Computed values

W3Te4 in P6_3/m, -1.5% [1-100] uniaxial strain
functional: r2SCAN
length of lattice vector c: 3.543 Å
density: 10.36 g/cm3
mean nearest-neighbor separation: 2.733 Å
shortest Te nearest-neighbour distance: 2.728 Å
distance from tellurium to the furthest atom in its first coordination sphere: 3.104 Å
avg. transverse strain εT: 0.388 %

Hf2ScN in P6_3/mmc, -1.2% [11-20] uniaxial strain
functional: r2SCAN
length of lattice vector c: 15.69 Å
density: 9.837 g/cm3
mean nearest-neighbor separation: 2.485 Å
shortest Sc nearest-neighbour distance: 3.189 Å
distance from scandium to the furthest atom in its first coordination sphere: 3.233 Å
avg. transverse strain εT: 0.270 %

LiCuGa2Se4 in I-42m, +0.5% uniaxial strain along [100]
functional: HSE06
length of lattice vector c: 11.71 Å
density: 4.840 g/cm3
mean nearest-neighbor separation: 2.442 Å
shortest Li nearest-neighbour distance: 2.484 Å
distance from lithium to the furthest atom in its first coordination sphere: 2.484 Å
avg. transverse strain εT: -0.186 %

GaAlN2 in R-3m, +1.6% uniaxial strain along [11-20]
functional: r2SCAN
length of lattice vector c: 14.30 Å
density: 5.809 g/cm3
mean nearest-neighbor separation: 2.036 Å
shortest N nearest-neighbour distance: 2.022 Å
distance from nitrogen to the furthest atom in its first coordination sphere: 2.116 Å
avg. transverse strain εT: -0.287 %

CrCdInF6 in P312
functional: r2SCAN
remark: doubtful: two programs disagree under PBEsol
length of lattice vector c: 5.639 Å

SrBiSbSnO6 in R3
functional: PBEsol
remark: doubtful
length of lattice vector c: 15.19 Å
mean nearest-neighbour (NN) distance of bismuth for a coordination number of 6: 2.441 Å

Pb3SnO6 in R-3, -1% [11-20] uniaxial strain
functional: r2SCAN
length of lattice vector c: 14.21 Å
density: 9.673 g/cm3
mean nearest-neighbor separation: 2.170 Å
shortest Sn nearest-neighbour distance: 2.066 Å
distance from tin to the furthest atom in its first coordination sphere: 2.072 Å
avg. transverse strain εT: 0.329 %

Ge2S3 in R-3
functional: r²SCAN+rVV10
remark: doubtful: two programs disagree under rVV10
length of lattice vector c: 19.85 Å

alpha-lead monoxide
functional: r²SCAN+rVV10
remark: doubtful: the pseudopotential, basis or grid may have caused an error
length of lattice vector c: 4.989 Å
experimental value: a = 3.976, c = 5.023 Å (tetragonal)

tetragonal strontium hafnate in I4/mcm, +1.5% (100) biaxial strain
functional: r2SCAN
length of lattice vector c: 8.419 Å
density: 7.482 g/cm3
mean nearest-neighbor separation: 2.196 Å
shortest Hf nearest-neighbour distance: 2.078 Å
distance from hafnium to the furthest atom in its first coordination sphere: 2.105 Å
strain perpendicular to the (100) plane: -1.043 %
experimental value: unstrained SrHfO3 (orthorhombic perovskite, Pnma): density = 7.6 g/cm³

Sr2MnO4 in I4/mmm, +1.2% biaxial strain in the (100) plane
functional: r2SCAN
remark: not the ground state
length of lattice vector c: 12.61 Å
density: 5.350 g/cm3
mean nearest-neighbor separation: 2.097 Å
shortest Sr nearest-neighbour distance: 2.554 Å
distance from strontium to the furthest atom in its first coordination sphere: 2.695 Å
strain perpendicular to the (100) plane: -0.607 %
experimental value: unstrained Sr2MnO4 (K2MgF4 type, I4/mmm): a = 3.79, c = 12.43 Å

GePTe3 in R-3
functional: rVV10
remark: doubtful
length of lattice vector c: 21.31 Å
distance from tellurium to the furthest atom in its first coordination sphere: 2.667 Å

K2LiP in R3m
functional: PBEsol
remark: doubtful
length of lattice vector c: 19.26 Å

Mg2NbPd3 in P4/mmm, -1% (100) biaxial strain
functional: r2SCAN
length of lattice vector c: 10.79 Å
density: 8.207 g/cm3
mean nearest-neighbor separation: 2.731 Å
shortest Mg nearest-neighbour distance: 2.709 Å
distance from magnesium to the furthest atom in its first coordination sphere: 2.965 Å
strain perpendicular to the (100) plane: 0.723 %

Ca2AgO6I in R3, +3% uniaxial strain along [1-100]
functional: PBEsol
length of lattice vector c: 15.04 Å
density: 4.735 g/cm3
mean nearest-neighbor separation: 2.015 Å
shortest Ag nearest-neighbour distance: 2.200 Å
distance from silver to the furthest atom in its first coordination sphere: 2.228 Å
avg. transverse strain εT: -1.433 %

TiSi2C3 in P3m1, -0.5% (10-10) biaxial strain
functional: r2SCAN
length of lattice vector c: 7.829 Å
density: 3.474 g/cm3
mean nearest-neighbor separation: 1.905 Å
shortest Ti nearest-neighbour distance: 1.981 Å
distance from titanium to the furthest atom in its first coordination sphere: 2.072 Å
strain perpendicular to the (10-10) plane: 0.243 %

tetragonal strontium dicarbide, +0.5% (100) biaxial strain
functional: r2SCAN
length of lattice vector c: 6.846 Å
density: 3.207 g/cm3
mean nearest-neighbor separation: 1.769 Å
shortest Sr nearest-neighbour distance: 2.795 Å
distance from strontium to the furthest atom in its first coordination sphere: 2.973 Å
strain perpendicular to the (100) plane: -0.263 %
experimental value: unstrained SrC2 (I4/mmm): a = 4.114, c = 6.766 Å (diffraction), density = 3.19 g/cm³ (pycnometry)

LiHSe (lithium hydrogen selenide) in Amm2
functional: rev-vdW-DF2
remark: doubtful
length of lattice vector c: 7.249 Å

O (oxygen) in P4_2/mnm, at a pressure of 4.5 GPa
functional: HSE06+D3
length of lattice vector c: 3.179 Å
density: 1.994 g/cm3
experimental value: O2 (solid, Pm-3n) at ambient pressure: density = 1370 kg/m³, or 1.37 g/cm³ (54.36 K, at the triple point)

CuAgB2S4 in I-4, +1.2% (100) biaxial strain
functional: HSE06
length of lattice vector c: 8.902 Å
density: 4.337 g/cm3
mean nearest-neighbor separation: 2.066 Å
shortest S nearest-neighbour distance: 1.942 Å
distance from sulfur to the furthest atom in its first coordination sphere: 1.967 Å
strain perpendicular to the (100) plane: -1.192 %

MgAg2SnTe4 in I-4, +2.4% [100] uniaxial strain
functional: HSE06
length of lattice vector c: 12.64 Å
density: 5.316 g/cm3
mean nearest-neighbor separation: 2.791 Å
shortest Mg nearest-neighbour distance: 2.800 Å
distance from magnesium to the furthest atom in its first coordination sphere: 2.801 Å
avg. transverse strain εT: -0.931 %

CaPdP2O6 in R3
functional: PBEsol
remark: doubtful
length of lattice vector c: 16.08 Å

Mg6SeTe5 in R3, +2% biaxial strain in the (10-10) plane
functional: HSE06
length of lattice vector c: 22.45 Å
density: 3.607 g/cm3
mean nearest-neighbor separation: 2.727 Å
shortest Te nearest-neighbour distance: 2.785 Å
distance from tellurium to the furthest atom in its first coordination sphere: 2.842 Å
strain perpendicular to the (10-10) plane: -1.817 %

TaWGeSi3 in P4mm, -1.6% biaxial strain in the (100) plane
functional: r2SCAN
length of lattice vector c: 7.936 Å
density: 10.27 g/cm3
mean nearest-neighbor separation: 2.610 Å
shortest Ta nearest-neighbour distance: 2.632 Å
distance from tantalum to the furthest atom in its first coordination sphere: 2.685 Å
strain perpendicular to the (100) plane: 1.201 %